DFT results

Task: estimate the GGA-PBEsol result for a (11-20) film of AlSb (about 11 Å thick).
Answer: length of lattice vector a 7.159 angstrom, length of lattice vector b 7.533 angstrom, nearest-neighbor distance averaged over all atoms 2.645 angstrom and separation of the outermost nuclei along the surface normal 9.112 angstrom

Q: What does HSE give for a thin film exposing the (001) face of titania (TiO2) (about 9 Å thick, with Se for the outermost O)?
A: The computed bandgap is 2.73 eV.

Q: What does vdW-DF-cx give for the (100) face of hafnia (HfO2) [Pca21, no. 29] (7.8 Å film)?
A: The ionization potential (IP) is 7.13 eV.

Q: What does r²SCAN give for the TiTaAl4(010) surface [Amm2, no. 38] (7.9 Å film)?
A: The workfunction is 4.38 eV.

Q: What does HSE06@PBE give for the ordered Al0.5Ga0.5N(100) surface [Pca21, no. 29] (11.0 Å film)?
A: The ionization potential (IP) is 6.52 eV.

Q: What does HSE give for the ordered HgS0.5Se0.5(11-20) surface [P3m1, no. 156] (8.5 Å film)?
A: The electron affinity is 4.47 eV.

Task: estimate the GGA-PBE result for tungsten sulfoselenide (WSeS) [C2/m, no. 12].
Answer: computed bandgap 1.00 eV
As measured, WSeS (P3m1) has an optical gap of 1.9 eV (film, 1 layer, 0 K, photoluminescence).

Q: What does PW91 give for the (11-20) surface of Sc2O3 [R3m] (10.2 Å film)?
A: The ionization potential (IP) is 5.16 eV.